indium gallium oxide (InGaO3) in No. 161, +3% biaxial strain in the (0001) plane, other dimensions held by PBEsol (remark: doubtful) -> εs 18.8
tin silicide (SnSi5) in No. 119, -1.2% uniaxial strain along [100] by PBEsol -> strain energy Es 1.369 meV/atom, uniaxial stress (+ tensile, − compressive) -1.661 GPa
hcp Ag by SCC-DFTB (tight binding) -> cell volume per atom 19.3 Å3/atom [experimental value: volume = 17.81 Å³/atom (diffraction)]
lead titanium tin oxide (Pb2TiSnO6) in No. 123 by PBEsol (remark: without LO-TO splitting) -> ω_max(Γ) 774 1/cm
cobalt nickel silicide (CoNiSi4) in No. 123, +1.5% biaxial strain in the (001) plane by PBEsol -> lattice parameter along the a axis 3.832 Å, lattice parameter c 5.237 Å, mass density 4.966 g/cm^3, average nearest-neighbor distance ⟨dNN⟩ 2.314 Å, d_min(Ni–first shell) 2.331 Å, distance from Ni to its farthest first-shell neighbor 2.331 Å
LiF in Fm-3m by TPSS -> calculated Eg (direct) 9.684 eV [experimental value: band gap = 13.7 eV (single crystal, direct)]
Al5PAs4 in No. 160 by GFN1-xTB (tight binding) -> stiffness matrix element C44 25.28 GPa, VRH Poisson's ratio 0.310, empirically estimated Vickers hardness 4.448 GPa, longitudinal wave velocity of the polycrystalline aggregate 5.465 km s⁻¹, aggregate shear-wave velocity VS 2.868 km s⁻¹, θD from elastic constants 343.0 K
Mg2AsCl in No. 156, +2.4% biaxial strain in the (0001) plane, other dimensions held by PBE+D3(BJ) -> strain energy Es 10.06 meV/atom, average in-plane stress (tensile positive) 2.778 GPa
WGeSi in No. 107, +0.75% biaxial strain in the (001) plane by PBEsol -> cell volume per atom 14.3 Å3/atom
GeSi9 in I-4 by PBE -> formation enthalpy 0.01 eV/atom
barium vanadium aluminum oxide (Ba3V2AlO9) in No. 8 by r2SCAN -> magnetization M 0.07 μB/atom
Ca-Cu compound Ca2Cu in No. 62, +1.2% uniaxial strain along [100] by PBE -> N(E) within ~0.4 eV of EF 0.778 states/eV per atom